First-principles data

1. Li3La2As3 in P63/mcm, (10-11) surface: r²SCAN+rVV10 surface energy 0.88 J/m2
2. BiNbO₄ in C2/c, no. 15: r²SCAN theoretical least direct gap 3.04 eV; vs experiment: BiNbO4 (P-1): optical gap = 3.36 eV (at an unstated temperature, by diffuse reflectance, on a polycrystal)
3. GaGe₂Te in P3̄m1, no. 164: r²SCAN+rVV10 bulk modulus 38 GPa
4. CsNdTe₂ in R3̄m, no. 166: HSE (remark: 4f levels left out) theoretical least direct gap 2.71 eV, theoretical band gap with spin-orbit coupling 1.67 eV
5. RhPO₄ in Imma, no. 74: TASK theoretical excess of the least direct gap over the band gap in TASK 0.03 eV
6. Ag₂Hg₄Ni₃F₃₀ in P1̄, no. 2, (001) facet: r²SCAN+rVV10 semilocal electron affinity 9.07 eV, semilocal ionisation energy 10.69 eV
7. Bi₂₀Se₃ in R3̄m, no. 166: r²SCAN+D4 theoretical band gap 0.00 eV
8. YBi₃O₆ in R3, no. 146: r²SCAN volume 17.1 Å³/atom
9. Ni3Pt13 in Amm2: r²SCAN density 19.24 g/cm³, energy above competing phases 25 meV/atom, cohesive energy 5.54 eV/atom, states at Fermi level 1.11 per eV per atom
10. KNa₂LaPd₆B₂ in P6/mmm, no. 191: r²SCAN formation energy -0.41 eV/atom
11. cassiterite (SnO₂): r²SCAN density 6.89 g/cm³, energy above competing phases -510 meV/atom, cohesive energy 4.81 eV/atom; vs experiment: density = 6.85 g/cm³ (rutile), cohesive energy = 1381.1 kJ/mol, or 4.7714 eV per atom (atomisation enthalpy at 298 K)
12. BaSrLaAlO₅ in Pbcm, no. 57: an estimate of Ce³⁺'s light (PBEsol ΔSCF and a learned potential's force constants, scaled to measurement) estimated energy of Ce³⁺'s 5d-4f emission 2.61 eV
13. Na₄W₁₁Si₁₈ in P4/nmm, no. 129: r²SCAN+rVV10 formation energy -0.24 eV/atom
14. FeGeO₃ in C2/m, no. 12: r²SCAN formation energy -1.58 eV/atom
15. SrBe₃O₄ in P6₃22, no. 182, ion: Cu, by: interstitial, directions: 1: a learned potential (on structures that it relaxed and DFT didn't) migration barrier for interstitial Cu along the easiest path, by a learned potential 1.34 eV
16. Pt₆InGa₅ in P6̄2m, no. 189, (112̄0) facet, slab: large: RPBE adsorption energy of OH by RPBE 0.04 eV
17. ordered AgGa₀.₅Al₀.₅Te₂ in I4̄, no. 82: G0W0 with spin-orbit coupling theoretical band gap 1.60 eV
18. SnSe in Pnma: the study of doping limits (r²SCAN+rVV10, against HSE06's band edges) n-type doping limit below the conduction-band bottom 0.16 eV
19. Yb₂NiCdSn₂ in Pmc2₁, no. 26: r²SCAN net magnetic moment 0.00 μB/atom
20. GdBiO₃ in P2₁/m, no. 11: r²SCAN shear modulus 39 GPa, Young's modulus 98 GPa
21. LiGaGe2N4 in I-4: r²SCAN electronic permittivity by r2SCAN 5.05
22. HfZnAlGe in Pmmm, no. 47: r²SCAN shear modulus 49 GPa, Young's modulus 128 GPa
23. BaNb₂O₄ in P6₃/mmc, no. 194: HSE theoretical band gap 1.24 eV
24. InB3P4 in I-42m: r²SCAN formation energy -0.13 eV/atom
25. CsLaMgTe₃ in Cmcm, no. 63: HSE theoretical band gap 2.51 eV
26. KPd₅ in P6/mmm, no. 191: r²SCAN density 8.52 g/cm³, cohesive energy 3.51 eV/atom, states at Fermi level 0.873 per eV per atom
27. ordered Sn₀.₁Ge₀.₉ in I4̄, no. 82: HSE theoretical band gap 0.62 eV; vs experiment: Sn0.1Ge0.9 (alloy, Fd-3m): smallest direct gap = 0.53 eV (film, 59 nm, 82 K, photovoltage spectroscopy)
28. Tl₃ScIn₂Se₆ in I4/mcm, no. 140: HSE theoretical band gap 1.32 eV
29. W₃Ni₂N in P4₁32, no. 213: r²SCAN formation energy -0.19 eV/atom
30. KCuZrTe3 in Cmcm: r²SCAN+rVV10 volume 28.9 Å³/atom
31. Li₂CdSiTe₃Se in Cm, no. 8, (110) facet, against: water: band alignment (HSE06, as a correction to r²SCAN+rVV10) (remark: from the mean of two faces 0.6 eV apart; about 0.6 eV less on a face of like energy; a learned potential puts a cut that couldn't be used 0.05 J/m² lower) limiting margin for splitting neutral water by HSE06 at the most stable face 0.39 eV
32. BaLaSiO₃N in P2₁2₁2₁, no. 19, (011) facet: r²SCAN surface energy 0.88 J/m2